Computed values

PdPtSbI (space group P3m1) / PET-OMAD-S (machine-learned potential) / volume: 22 Å³/atom
monoclinic ordered AlSb0.4P0.2As0.4 (space group Cm) / PET-MAD-S 1.6 (machine-learned potential) / volume: 25 Å³/atom
AlGaO3 (space group R3c) / SevenNet-l3i5 (machine-learned potential) / volume: 9 Å³/atom
rhombohedral AlB4As5 (space group R3m) / PET-OMat-S (machine-learned potential) / volume: 16 Å³/atom
Ti2RuCu (space group P4/mmm) / PBEsol / volume: 14 Å³/atom
cubic Ge5C3 (space group P-43m) / SCAN / volume: 15 Å³/atom
CdCl2-type CdBr2 (space group R-3m) / LDA / volume: 27 Å³/atom
monoclinic Al4Li9 (space group C2/m) / PBEsol / volume: 17 Å³/atom [experiment: volume = 17.16 Å³/atom (298 K, diffraction)]